Ag₂CdGeTe₄ (I4̄2m); r2SCAN+rVV10; volume: 31.6 Å³/atom
WMo₂Se₂S₄ (P3m1); r2SCAN+rVV10; volume: 19.5 Å³/atom
BeP₂O₆ (C222₁); r2SCAN meta-GGA; volume: 12.7 Å³/atom; vs measured: volume = 12.13 Å³/atom (diffraction)
LiMnVF₆ (P4₂nm); r2SCAN+U; volume: 11.7 Å³/atom; vs measured: volume = 11.72 Å³/atom (293 K, diffraction)
fluorite-type NbH2 (Fm-3m); r2SCAN meta-GGA; volume: 7.8 Å³/atom; vs measured: volume = 7.92 Å³/atom (diffraction)
CuInGeSe₄ (I4̄); r2SCAN+rVV10; volume: 25.1 Å³/atom
w-BN (P6₃mc); r2SCAN meta-GGA; volume: 5.9 Å³/atom; vs measured: BN (F-43m): volume = 5.91 Å³/atom (diffraction)
MgCdSeS (R3m); r2SCAN+rVV10; volume: 25.4 Å³/atom
spinel MgSc₂Te₄; r2SCAN+rVV10; volume: 31.3 Å³/atom
Bi2MgTiO6 (R3); r2SCAN meta-GGA; volume: 12.6 Å³/atom
Ba3Bi2O6 (P-1); r2SCAN meta-GGA; volume: 21.0 Å³/atom
ScFe6Sn4Ge2 (P6/mmm); r2SCAN meta-GGA; volume: 15.9 Å³/atom
cubic pyrochlore Y₂Ge₂O₇; r2SCAN meta-GGA; volume: 11.1 Å³/atom; vs measured: Y2Ge2O7 (P41212): volume = 13.02 Å³/atom (diffraction)
SrCa₃O₄ (Pm3̄m); r2SCAN meta-GGA; volume: 14.7 Å³/atom
AgTeF₆ (Fm3̄m); r2SCAN meta-GGA; volume: 19.9 Å³/atom
YAlO3 (R-3c); r2SCAN meta-GGA; volume: 10.1 Å³/atom; vs measured: YAlO3 (P63/mmc): volume = 12.34 Å³/atom (diffraction)
KSc(SO₄)₂ (P3̄m1); r2SCAN meta-GGA; volume: 15.0 Å³/atom
V₃B₄ (Immm); r2SCAN meta-GGA; volume: 8.4 Å³/atom; vs measured: volume = 8.52 Å³/atom (diffraction)
EuAl₂Se₄ (Cccm); r2SCAN+rVV10; volume: 25.9 Å³/atom
Hg₃SeS₂ (Cmc2₁); r2SCAN+rVV10; volume: 26.7 Å³/atom
LaCu₂F₆ (C2/m); r2SCAN meta-GGA; volume: 14.8 Å³/atom
La₄O₄S₃ (Amm2); r2SCAN meta-GGA; volume: 20.1 Å³/atom
SrBi3 (Pm-3m); r2SCAN+rVV10; volume: 31.6 Å³/atom
CaGe4O9 (C2); r2SCAN meta-GGA; volume: 12.1 Å³/atom